Compound  Space group  Case  measured  Method  Remark  Result
calcium orthostannate  I4/mmm, tetragonal  at 16 GPa  -  WC  -  arithmetic mean of the Voigt and Reuss shear moduli 84.14 GPa; Young's modulus (Voigt–Reuss–Hill average) 220.8 GPa; stiffness matrix element C11 375.3 GPa; stiffness matrix element C12 77.81 GPa; stiffness matrix element C13 122.5 GPa
CoPtNi3Al3  P4mm  -  -  MACE-MPA-0 (machine-learned potential)  -  arithmetic mean of the Voigt and Reuss shear moduli 69.37 GPa; Young's modulus (Voigt–Reuss–Hill average) 184.5 GPa; stiffness matrix element C11 220.8 GPa; stiffness matrix element C12 153.4 GPa; stiffness matrix element C13 163.4 GPa; stiffness matrix element C33 224.6 GPa
sodium scandium titanium oxide (Na₂ScTiO₄)  P2/m, monoclinic  -  -  MACE-MPA-0 (machine-learned potential)  -  arithmetic mean of the Voigt and Reuss shear moduli 64.18 GPa; Young's modulus (Voigt–Reuss–Hill average) 161.4 GPa; isotropic Poisson ratio (VRH) 0.258; polycrystalline longitudinal elastic wave velocity vl 7.322 km/s; polycrystalline shear wave velocity 4.184 km/s; Debye temperature (elastic) 613.6 K
HfTiAu₂Cu₂In₂  I-4, tetragonal  -  -  MACE-MPA-0 (machine-learned potential)  -  arithmetic mean of the Voigt and Reuss shear moduli 22.20 GPa; Young's modulus (Voigt–Reuss–Hill average) 61.68 GPa; stiffness matrix element C11 115.3 GPa; stiffness matrix element C12 67.68 GPa; stiffness matrix element C13 90.60 GPa; stiffness matrix element C33 116.0 GPa
ZrPd2O6  P-31m  -  -  PBEsol  -  arithmetic mean of the Voigt and Reuss shear moduli 86.93 GPa; Young's modulus (Voigt–Reuss–Hill average) 229.5 GPa; stiffness matrix element C11 346.2 GPa; stiffness matrix element C12 176.2 GPa; stiffness matrix element C13 174.7 GPa
Ni2CoAl5  Imm2  -  -  SevenNet-l3i5 (machine-learned potential)  -  arithmetic mean of the Voigt and Reuss shear moduli 31.75 GPa; Young's modulus (Voigt–Reuss–Hill average) 88.95 GPa; isotropic Poisson ratio (VRH) 0.401; polycrystalline longitudinal elastic wave velocity vl 6.198 km/s; polycrystalline shear wave velocity 2.520 km/s; Debye temperature (elastic) 362.0 K
Fe-Co-Pd compound FeCo₃Pd₃  Imm2, orthorhombic  -  -  EAM (force field)  -  arithmetic mean of the Voigt and Reuss shear moduli 53.14 GPa; Young's modulus (Voigt–Reuss–Hill average) 145.3 GPa; isotropic Poisson ratio (VRH) 0.367; polycrystalline longitudinal elastic wave velocity vl 4.997 km/s; polycrystalline shear wave velocity 2.293 km/s; Debye temperature (elastic) 327.5 K
AlNbCN  C2/m, monoclinic  -  -  MACE-MPA-0 (machine-learned potential)  -  arithmetic mean of the Voigt and Reuss shear moduli 101.4 GPa; Young's modulus (Voigt–Reuss–Hill average) 267.5 GPa; isotropic Poisson ratio (VRH) 0.319; polycrystalline longitudinal elastic wave velocity vl 8.124 km/s; polycrystalline shear wave velocity 4.188 km/s; Debye temperature (elastic) 638.0 K
MoN  Pnma  -  MoN (P63mc): shear modulus = 190 GPa (ultrasonic sound velocities)  SevenNet-0 (machine-learned potential)  -  arithmetic mean of the Voigt and Reuss shear moduli 138.2 GPa; Young's modulus (Voigt–Reuss–Hill average) 365.8 GPa; energy per atom referenced to the P63/mmc structure -41.90 meV atom⁻¹; isotropic Poisson ratio (VRH) 0.323; polycrystalline longitudinal elastic wave velocity vl 7.712 km/s; polycrystalline shear wave velocity 3.940 km/s
Ba-Pd compound Ba₄Pd  Pm-3m, cubic  on the lattice of Ba4Ni  -  MACE-MPA-0 (machine-learned potential)  -  arithmetic mean of the Voigt and Reuss shear moduli 7.25 GPa; Young's modulus (Voigt–Reuss–Hill average) 19.15 GPa; stiffness matrix element C11 31.76 GPa; stiffness matrix element C12 10.82 GPa; stiffness matrix element C44 5.65 GPa; isotropic Poisson ratio (VRH) 0.321
La2Ni4AlSi3  P-4m2  -  -  PET-OMat-S (machine-learned potential)  -  arithmetic mean of the Voigt and Reuss shear moduli 48.91 GPa; Young's modulus (Voigt–Reuss–Hill average) 128.8 GPa; stiffness matrix element C11 191.2 GPa; stiffness matrix element C12 63.26 GPa; stiffness matrix element C13 97.86 GPa; stiffness matrix element C33 155.9 GPa
potassium yttrium zinc chloride (KYZnCl₆)  P312, trigonal  -  -  BEEF-vdW  -  arithmetic mean of the Voigt and Reuss shear moduli 7.57 GPa; Young's modulus (Voigt–Reuss–Hill average) 20.12 GPa; stiffness matrix element C11 39.87 GPa; stiffness matrix element C12 21.10 GPa; stiffness matrix element C13 12.58 GPa
FePO  P2₁/c, monoclinic  -  -  r2SCAN  doubtful: the cell is unstable against strain in DFT  arithmetic mean of the Voigt and Reuss shear moduli 91.86 GPa; Young's modulus (Voigt–Reuss–Hill average) 233.6 GPa; isotropic Poisson ratio (VRH) 0.272; polycrystalline longitudinal elastic wave velocity vl 7.507 km/s; polycrystalline shear wave velocity 4.204 km/s; Debye temperature (elastic) 627.4 K
In₃Al₃P₂As₄  P3m1, trigonal  -  -  SevenNet-l3i5 (machine-learned potential)  -  arithmetic mean of the Voigt and Reuss shear moduli 29.19 GPa; Young's modulus (Voigt–Reuss–Hill average) 75.07 GPa; stiffness matrix element C11 100.8 GPa; stiffness matrix element C12 37.88 GPa; stiffness matrix element C13 33.57 GPa; stiffness matrix element C33 114.9 GPa
BiSb₃P₄S₄  P1, triclinic  -  -  MACE-MPA-0+D3(BJ) (machine-learned potential)  -  arithmetic mean of the Voigt and Reuss shear moduli 13.36 GPa; Young's modulus (Voigt–Reuss–Hill average) 33.61 GPa; isotropic Poisson ratio (VRH) 0.259
Ga4Sb3N  Pm-3m  -  -  PET-OMat-S (machine-learned potential)  -  arithmetic mean of the Voigt and Reuss shear moduli 12.06 GPa; Young's modulus (Voigt–Reuss–Hill average) 33.51 GPa; stiffness matrix element C11 116.0 GPa; stiffness matrix element C12 17.29 GPa; stiffness matrix element C44 1.97 GPa; isotropic Poisson ratio (VRH) 0.389
Ba-Sr-Ca compound BaSr₄Ca₄  I4/mmm, tetragonal  -  -  SevenNet-l3i5 (machine-learned potential)  -  arithmetic mean of the Voigt and Reuss shear moduli 5.53 GPa; Young's modulus (Voigt–Reuss–Hill average) 14.61 GPa; stiffness matrix element C11 23.10 GPa; stiffness matrix element C12 5.21 GPa; stiffness matrix element C13 12.20 GPa; stiffness matrix element C33 17.10 GPa
barium iron lead oxide (Ba₂FePbO₆)  Fm-3m, cubic  -  -  CHGNet 0.3.0 (machine-learned potential)  not the ground state  arithmetic mean of the Voigt and Reuss shear moduli 34.66 GPa; Young's modulus (Voigt–Reuss–Hill average) 93.50 GPa; isotropic Poisson ratio (VRH) 0.349; polycrystalline longitudinal elastic wave velocity vl 4.568 km/s; polycrystalline shear wave velocity 2.201 km/s; Debye temperature (elastic) 300.6 K
La₃Sb₂Te  P-3m1, trigonal  -  -  MACE-MPA-0 (machine-learned potential)  -  arithmetic mean of the Voigt and Reuss shear moduli 27.28 GPa; Young's modulus (Voigt–Reuss–Hill average) 69.16 GPa; stiffness matrix element C11 84.84 GPa; stiffness matrix element C12 26.05 GPa; stiffness matrix element C13 38.53 GPa; stiffness matrix element C33 69.99 GPa
Fe-Pd compound FePd₈  I4/mmm, tetragonal  -  -  SevenNet-l3i5 (machine-learned potential)  -  arithmetic mean of the Voigt and Reuss shear moduli 59.96 GPa; Young's modulus (Voigt–Reuss–Hill average) 159.5 GPa; stiffness matrix element C11 254.3 GPa; stiffness matrix element C12 70.94 GPa; stiffness matrix element C13 138.6 GPa; stiffness matrix element C33 204.5 GPa
thallium niobium fluoride (TlNbF₈)  Amm2, orthorhombic  -  -  SevenNet-0 (machine-learned potential)  -  arithmetic mean of the Voigt and Reuss shear moduli 16.84 GPa; Young's modulus (Voigt–Reuss–Hill average) 43.08 GPa; isotropic Poisson ratio (VRH) 0.279; polycrystalline longitudinal elastic wave velocity vl 3.293 km/s; polycrystalline shear wave velocity 1.823 km/s; Debye temperature (elastic) 246.7 K
Ti-Ta-Ir compound Ti₂TaIr  P4/mmm, tetragonal  -  -  PET-MAD-S 1.6 (machine-learned potential)  -  arithmetic mean of the Voigt and Reuss shear moduli 68.78 GPa; Young's modulus (Voigt–Reuss–Hill average) 180.8 GPa; energy per atom referenced to the Ama2 structure 47.28 meV atom⁻¹; isotropic Poisson ratio (VRH) 0.314; polycrystalline longitudinal elastic wave velocity vl 4.574 km/s; polycrystalline shear wave velocity 2.380 km/s
Ba-Co-Au compound Ba₄CoAu  C2/m, monoclinic  on the lattice of Ba4PtAu  -  PBEsol  -  arithmetic mean of the Voigt and Reuss shear moduli 5.36 GPa; Young's modulus (Voigt–Reuss–Hill average) 13.53 GPa; isotropic Poisson ratio (VRH) 0.262; polycrystalline longitudinal elastic wave velocity vl 1.830 km/s; polycrystalline shear wave velocity 1.039 km/s; Debye temperature (elastic) 96.77 K
barium strontium zirconium oxide (BaSrZr₂O₆)  Pmm2, orthorhombic  -  -  PBEsol  -  arithmetic mean of the Voigt and Reuss shear moduli 82.57 GPa; Young's modulus (Voigt–Reuss–Hill average) 210.4 GPa; isotropic Poisson ratio (VRH) 0.274; polycrystalline longitudinal elastic wave velocity vl 6.762 km/s; polycrystalline shear wave velocity 3.771 km/s
Fe-Mn-Pt-Ni compound Fe₃MnPtNi₇  Pmmm, orthorhombic  -  -  SevenNet-0 (machine-learned potential)  -  arithmetic mean of the Voigt and Reuss shear moduli 51.31 GPa; Young's modulus (Voigt–Reuss–Hill average) 138.6 GPa; isotropic Poisson ratio (VRH) 0.351; polycrystalline longitudinal elastic wave velocity vl 4.762 km/s; polycrystalline shear wave velocity 2.283 km/s; Debye temperature (elastic) 337.2 K
Co-Ir-Al compound Co₄IrAl₅  P4/mmm, tetragonal  -  -  MACE-MPA-0 (machine-learned potential)  -  arithmetic mean of the Voigt and Reuss shear moduli 115.1 GPa; Young's modulus (Voigt–Reuss–Hill average) 289.7 GPa; stiffness matrix element C11 330.5 GPa; stiffness matrix element C12 131.2 GPa; stiffness matrix element C13 142.8 GPa; stiffness matrix element C33 309.0 GPa
Ni5Pd  P4/mmm  -  -  PET-OMat-S (machine-learned potential)  -  arithmetic mean of the Voigt and Reuss shear moduli 82.11 GPa; Young's modulus (Voigt–Reuss–Hill average) 216.0 GPa; stiffness matrix element C11 318.0 GPa; stiffness matrix element C12 106.0 GPa; stiffness matrix element C13 165.5 GPa; stiffness matrix element C33 245.3 GPa
Hf₅Si₂N₃  R-3m, rhombohedral  -  -  PET-OMat-S (machine-learned potential)  -  arithmetic mean of the Voigt and Reuss shear moduli 90.03 GPa; Young's modulus (Voigt–Reuss–Hill average) 231.2 GPa; stiffness matrix element C11 266.9 GPa; stiffness matrix element C12 108.4 GPa; stiffness matrix element C13 146.6 GPa; stiffness matrix element C33 273.1 GPa
Ca2AgBiS4  P2/m  on the lattice of Ca2AgBiSe4  -  r2SCAN  -  arithmetic mean of the Voigt and Reuss shear moduli 16.57 GPa; Young's modulus (Voigt–Reuss–Hill average) 43.14 GPa; isotropic Poisson ratio (VRH) 0.301; polycrystalline longitudinal elastic wave velocity vl 3.720 km/s; polycrystalline shear wave velocity 1.983 km/s
barium platinum oxide (BaPt₄O₈)  R-3m, rhombohedral  -  -  SevenNet-l3i5 (machine-learned potential)  -  arithmetic mean of the Voigt and Reuss shear moduli 32.72 GPa; Young's modulus (Voigt–Reuss–Hill average) 83.64 GPa; stiffness matrix element C11 170.6 GPa; stiffness matrix element C12 65.60 GPa; stiffness matrix element C13 21.96 GPa; stiffness matrix element C33 72.82 GPa
RbCd4P2Bi  R-3m  -  -  PET-OMat-S (machine-learned potential)  -  arithmetic mean of the Voigt and Reuss shear moduli 15.11 GPa; Young's modulus (Voigt–Reuss–Hill average) 38.87 GPa; stiffness matrix element C11 62.04 GPa; stiffness matrix element C12 25.14 GPa; stiffness matrix element C13 16.38 GPa; stiffness matrix element C33 41.12 GPa
Ag-Pb compound Ag₇Pb  Fm-3m, cubic  -  -  SevenNet-0 (machine-learned potential)  -  arithmetic mean of the Voigt and Reuss shear moduli 14.24 GPa; Young's modulus (Voigt–Reuss–Hill average) 40.17 GPa; stiffness matrix element C11 88.88 GPa; stiffness matrix element C12 68.25 GPa; stiffness matrix element C44 17.66 GPa; isotropic Poisson ratio (VRH) 0.411